{"formula": "tetragonal Nb4VSn2Si (niobium vanadium tin silicide)", "sg": "I4/mcm, No. 140", "xc": "DFT (PBE)", "crystallographic density D_x [g cm⁻³]": 8.08, "energy above the lowest-energy combination of other phases [meV per atom]": -1, "E_coh [eV per atom]": 5.86, "electronic density of states at the Fermi level N(E_F) [per eV per atom]": 0.63}
{"formula": "orthorhombic SrLaGa intermetallic", "sg": "Cmcm, No. 63", "xc": "DFT (PBE)", "net spin moment [μ_B/atom]": 0.00}
{"formula": "tetragonal LiBeN (lithium beryllium nitride)", "sg": "P4/nmm, No. 129", "case": "(001) facet", "xc": "r2SCAN meta-GGA", "IP [eV]": 2.48}
{"formula": "SrCd2I6", "sg": "P-31m", "case": "(10-11) surface", "xc": "r2SCAN+rVV10", "γ_surf [J m-2]": 0.16}
{"formula": "cubic RhIrGa2 intermetallic", "sg": "Fm-3m, No. 225", "xc": "r2SCAN meta-GGA", "E_f [eV per atom]": -0.58}
{"formula": "cubic Li2MgSi (lithium magnesium silicide)", "sg": "F-43m, No. 216", "case": "no spin", "xc": "r2SCAN meta-GGA", "E_f [eV per atom]": -0.26}
{"formula": "surface with H-Si-O-Si(NH)-OCH3 dimer units", "xc": "VASP (PBE, half hole)", "N 1s core-level shift [eV]": -1.27, "right-atom Si 2p core level shift [eV]": 1.76}
{"formula": "Ge in Al40Ga6In2N48", "xc": "HSE (32% exact exchange)", "energy above the composition-weighted average of the unstrained binaries [meV per cation]": 30}
{"formula": "LiMg5TaO8", "sg": "Immm", "xc": "r2SCAN meta-GGA", "calculated E_gap [eV]": 4.88}
{"formula": "beta-KSiH3", "sg": "Pnma", "xc": "r2SCAN meta-GGA", "crystallographic density D_x [g cm⁻³]": 1.47, "energy above the lowest-energy combination of other phases [meV per atom]": -68, "E_coh [eV per atom]": 2.69}
{"formula": "⅓ As + ⅓ CN + ⅓ P on Ge(111) at +0.5% strain", "xc": "DFT (PBEsol)", "energy of grafting [eV per site]": 0.299}
{"formula": "orthorhombic NiCu3Zn intermetallic", "sg": "Cmmm, No. 65", "xc": "r2SCAN meta-GGA", "calculated E_gap [eV]": 0.00}
{"formula": "L12 Pt3Zn", "sg": "Pm-3m, No. 221", "xc": "DFT (PBE)", "mean atomic volume [Å³/atom]": 15.2, "lab value": "volume 14.75 Å³/atom (diffraction)"}
{"formula": "monoclinic LuTeBr(001) slab", "sg": "C2/m, No. 12", "xc": "r2SCAN+D4", "IP [eV]": 5.68}
{"formula": "orthorhombic Y2Ni2Sn intermetallic", "sg": "Immm, No. 71", "xc": "r2SCAN meta-GGA", "crystallographic density D_x [g cm⁻³]": 6.93, "energy above the lowest-energy combination of other phases [meV per atom]": 19, "E_coh [eV per atom]": 4.75, "electronic density of states at the Fermi level N(E_F) [per eV per atom]": 0.67}
{"formula": "monoclinic BiTiO3Br", "sg": "C2/m, No. 12", "xc": "optB86b-vdW", "mean atomic volume [Å³/atom]": 17.1}
{"formula": "LiOH·H2O", "sg": "C2/m", "xc": "HSE06 hybrid DFT", "calculated min. direct gap [eV]": 6.77}
{"formula": "SiO2: α-quartz with 1 C and 2 H added, in charge state +2, structure bba31b", "xc": "Our DFT code (PBEsol)", "net change in energy since the start [eV]": 0.32}
{"formula": "orthorhombic Li3AlSe3 (lithium aluminum selenide)", "sg": "P2221, No. 17", "xc": "r2SCAN+rVV10", "E_f [eV per atom]": -1.29}
{"formula": "Ti3InN", "sg": "Pm-3m", "case": "(111) surface", "xc": "DFT (PBE)", "γ_surf [J m-2]": 1.79}
{"formula": "tetragonal Hg5Ga2Te8 (mercury gallium telluride)", "sg": "P-4m2, No. 115", "xc": "DFT (PBE)", "net spin moment [μ_B/atom]": 0.00}
{"formula": "MoS2 with Nb impurities at 10^20.6 cm⁻³, grown at 900 °C under conditions corresponding to 0.8 on a scale from anion-poor (0) to anion-rich (1)", "xc": "Our DFT code (r2SCAN)", "remark": "an upper limit", "decimal logarithm of the compensation charge density in cm⁻³": 12}
{"formula": "hexagonal Ta2VB6 (tantalum vanadium boride)", "sg": "P6/mmm, No. 191", "case": "H_i", "xc": "r2SCAN meta-GGA", "H–host binding energy for a single guest atom [eV]": -2.40, "change in cell volume induced by one extra hydrogen atom [Å³]": 2.9, "change in the cell's net magnetic moment due to a single hydrogen interstitial [μ_B]": 0.15}
{"formula": "tetragonal Ho2IrPt intermetallic", "sg": "P4/mmm, No. 123", "xc": "r2SCAN meta-GGA", "mean atomic volume [Å³/atom]": 20.1}